DFT results

1. ordered InTe₀.₂₅Se₀.₂₅S₀.₅, two-dimensional crystal, -1% in-plane uniaxial strain perpendicular to the shortest lattice vector: DFT (PBE) conduction-band effective mass 0.21 m₀
2. rock-salt AgCl, under biaxial strain of +2.4% in the (111) plane: DFT (PBE) conduction-band effective mass 0.27 m₀; vs measured: unstrained AgCl (Fm-3m): electron mass = 0.3988 m_e (cyclotron resonance)